Computed values

We ran r2SCAN on the (101) surface of Y2OsC2 (Pnma) and found that its E_surf is 1.46 J m-2.
When the Tb-Pt-In compound Tb3Pt2In3 (P-62m, hexagonal) is calculated with r2SCAN, the shear modulus is 38 GPa and the E is 100 GPa.
When Ta2Se (P4/nmm) is calculated with vdW-DF-cx, the computed E_g is 0.00 eV. Measurements on Ta2Se (P4/nmm) find a band gap of 0 eV (a metal, no gap).
When Cu2CdSnTe3S (Cm, monoclinic) is calculated with r²SCAN+rVV10, the mean atomic volume is 27.3 Å³/atom.
We ran r2SCAN on the (011) surface of Sr3Cu4Ge4 (Immm) and found that its work function φ is 2.46 eV.
We ran r2SCAN on the Au-Hg compound Au4Hg9 (I-43m, cubic) and found that its magnetic moment per atom is 0.00 Bohr magnetons per atom.
When maricite-type NaCoPO4 is calculated with HSE06, the computed E_g is 4.93 eV.
When Mg24HgZn4Ni3O32 (I4/mmm, tetragonal) is calculated with r²SCAN+U, the density is 4.71 g/cc and the energy above the lowest-energy combination of other phases is 42 meV atom⁻¹.
When the Mg-Ag compound Mg5Ag3 (Im-3m, cubic) is calculated with r2SCAN, the shear modulus is 31 GPa and the E is 79 GPa.
When the (001) surface of Zr2MoN2 (P4/nmm) is calculated with r2SCAN, the E_surf is 1.39 J m-2.
When a (331) slab of Rh-Pt-Be compound RhPtBe2 (Fm-3m, cubic) is calculated with r2SCAN, the work function φ is 4.74 eV.
When double perovskite Sr2LaBiO6 is calculated with DD-r²SCANH with spin-orbit coupling, the DD-r2SCANH minimum direct gap minus fundamental gap is 0.47 eV.
When silver palladium fluoride (Ag6PdF12) (R-3, rhombohedral) is calculated with r2SCAN, the heat of formation is -1.35 eV atom⁻¹.
We ran HSE06 with spin-orbit coupling on Pb3TeSe2 (P-3m1) and found that its bandgap calculated using HSE06 with SOC is 0.20 eV and its signed inversion gap at the HSE06 level (positive if normal, negative if inverted) is 0.23 eV.
When C6O2F4 (P21/c) is calculated with r²SCAN+rVV10, the mean atomic volume is 11.4 Å³/atom. In the lab, C6O2F4 (P21/c) shows a volume of 12.27 Å³/atom (100 K, diffraction).
We ran r²SCAN+rVV10 on calcium lutetium oxide (Ca3Lu4O9) (R3, rhombohedral) and found that its heat of formation is -3.58 eV atom⁻¹.